{"formula": "zinc-doped AlSb with a dopant concentration of 10^18.8 cm⁻³, annealed at 400 °C after growth at 800 °C, an anion share of 0.9 and a hydrogen partial pressure of 10^−1 bar", "xc": "HSE (33% exact exchange) defect energies in mass action", "log10 of the hole concentration in cm⁻³": 18.79, "dopant supersaturation [eV]": -0.620}
{"formula": "Mg point defect in the Al8Ga28N36 host", "xc": "VASP (PBE+U)", "defect level above the VBM [eV]": 0.3681, "hole capture barrier ΔE_b [eV]": 0.00141, "log10(c_p) [cm³/s]": -4.72, "peak temperature in deep level transient spectroscopy [K]": 150}
{"formula": "intermetallic LaPa4", "sg": "#129", "xc": "DFT (r2SCAN)", "net magnetization [μB per atom]": 0.0}
{"formula": "intermetallic GdCu4Al8", "sg": "#139", "xc": "DFT (r2SCAN)", "formation energy from the elements [eV/atom]": -0.3}
{"formula": "yttrium palladium germanide YPdGe2", "sg": "#71", "case": "(105) facet", "xc": "DFT (r2SCAN)", "workfunction [eV]": 4.0}
{"formula": "lithium barium lanthanum phosphide Li2Ba2LaP2", "sg": "#166", "xc": "DFT (r2SCAN)", "average volume per atom [Å³/atom]": 30}
{"formula": "structure with chemical formula CFBr(CH3)(CN)", "xc": "Quantum ESPRESSO (B86bPBE-XDM)", "magnitude of the lattice energy [kJ mol⁻¹]": 48.6, "mole volume [cm³/mol]": 75.5}
{"formula": "GeS (germanium monosulfide)", "sg": "#186", "xc": "r2SCAN+D4", "net magnetization [μB per atom]": 0.0}
{"formula": "ZrCl (zirconium monochloride)", "sg": "#166", "xc": "vdW-DF-cx", "density [g/cm³]": 4.71, "DOS(E_F) [per eV per atom]": 0.28}
{"formula": "Ge:Ga (N_Ga = 10^19.9 cm⁻³, T_growth = 900 °C)", "xc": "HSE (25% exact exchange in Si, 33% in Ge) defect energies with mass action", "log10 of the hole concentration in cm⁻³": 19.90, "dopant supersaturation [eV]": -0.566}
{"formula": "Bi in Si(001) (strain +1.5%, Δμ_I = −0.42 eV)", "xc": "Our DFT code (LDA)", "surface free energy γ_s [J/m²]": 0.580, "surface-clearing potential [eV]": -1.22, "average surface stress [N/m]": -0.0871, "distance to the nearest phase boundary [eV]": 0.76, "energy change on segregation [eV]": -1.64}
{"formula": "rubidium neodymium oxide RbNdO2", "sg": "#166", "xc": "DFT (r2SCAN)", "remark": "4f levels left out", "theoretical minimum direct band gap [eV]": 3.89}
{"formula": "CsSrF3 (cesium strontium fluoride)", "sg": "#167", "xc": "DFT (r2SCAN)", "average volume per atom [Å³/atom]": 21}
{"formula": "ZrNF (zirconium nitride fluoride)", "sg": "#14", "xc": "hybrid DFT (HSE06)", "theoretical VBM–CBM gap [eV]": 3.3}
{"formula": "La2Ti2O7 (lanthanum dititanate)", "sg": "#227", "xc": "DFT-LDA", "average volume per atom [Å³/atom]": 12, "observed": "La2Ti2O7 (P21): volume 12.65 Å³/atom (diffraction)"}
{"formula": "thulium palladium antimonide Tm5Pd2Sb", "sg": "#140", "xc": "DFT (r2SCAN)", "density [g/cm³]": 10.09, "DOS(E_F) [per eV per atom]": 0.51}
{"formula": "strontium silver chloride SrAg2Cl4", "sg": "#97", "xc": "DFT (r2SCAN)", "density [g/cm³]": 4.28, "cohesive energy E_c [eV/atom]": 3.33}
{"formula": "zirconium tin oxide ZrSnO4", "sg": "#13", "xc": "hybrid DFT (HSE06)", "theoretical minimum direct band gap [eV]": 5.46}
{"formula": "K2VO2(PO4)", "sg": "#18", "case": "point defect O_i", "xc": "DFT (r2SCAN)", "binding energy of a single interstitial O atom [eV]": -0.79, "relaxation volume Ω_rel of an interstitial oxygen atom [Å3]": 36.9, "change in total magnetization of the cell upon insertion of one O atom [Bohr magnetons]": 0.00}
{"formula": "full-Heusler Ru2VSi", "xc": "DFT (r2SCAN)", "average volume per atom [Å³/atom]": 13}
{"formula": "Mg3Pd13Sb2", "sg": "I4/mmm", "xc": "DFT (r2SCAN)", "formation energy from the elements [eV/atom]": -0.4}
{"formula": "La2Ni2I", "sg": "P-6m2", "xc": "DFT (r2SCAN)", "density [g/cm³]": 6.64, "decomposition energy ΔE_d (compound minus competing phases) [meV atom⁻¹]": 7, "cohesive energy E_c [eV/atom]": 4.46, "DOS(E_F) [per eV per atom]": 0.89}
{"formula": "intermetallic LiLaSn", "sg": "#216", "case": "(110) facet", "xc": "DFT (PBE)", "surface energy γ [J/m²]": 0.6}
{"formula": "intermetallic ScMo3", "sg": "#223", "xc": "DFT (r2SCAN)", "net magnetization [μB per atom]": 0.0}
{"formula": "copper hafnium iodide Cu2HfI6", "sg": "#5", "xc": "r2SCAN+rVV10", "density [g/cm³]": 6.01, "decomposition energy ΔE_d (compound minus competing phases) [meV atom⁻¹]": 38, "cohesive energy E_c [eV/atom]": 3.25}
{"formula": "TaO(AsO4)", "sg": "#85", "case": "ion: Li, by: interstitial, directions: 3", "xc": "r2SCAN (on a learned potential's structures, which DFT didn't relax again where its forces were small, with any size correction from that potential's own relaxations)", "E_m (Li_i, 3D) [eV]": 0.83}
{"formula": "Sb point defect in the Al6Ga30N36 host", "xc": "VASP (HSE06 on PBE+U geometries)", "defect level above the VBM [eV]": 1.304, "peak temperature in deep level transient spectroscopy [K]": 809, "photoluminescence (PL) transition energy [eV]": 1.98, "C_n,rad [10⁻¹³ cm³/s]": 2.18}
{"formula": "CrTiO5", "sg": "P4/n", "xc": "DD-r2SCANH", "excess of the smallest direct bandgap over the fundamental bandgap at the DD-r2SCANH level [eV]": 0.30}
{"formula": "NaBiO3", "sg": "R3c", "xc": "hybrid DFT (HSE06)", "formation energy from the elements [eV/atom]": -1.0}
{"formula": "Ruddlesden–Popper NaLaTiO4", "xc": "hybrid DFT (HSE06)", "theoretical minimum direct band gap [eV]": 4.40}
{"formula": "HfZrGa3Bi", "sg": "Cmcm", "xc": "DFT (r2SCAN)", "bulk modulus [GPa]": 99}
{"formula": "yttrium bismuth manganese oxide YBi2MnO8", "sg": "#12", "xc": "DFT (r2SCAN)", "formation energy from the elements [eV/atom]": -1.9}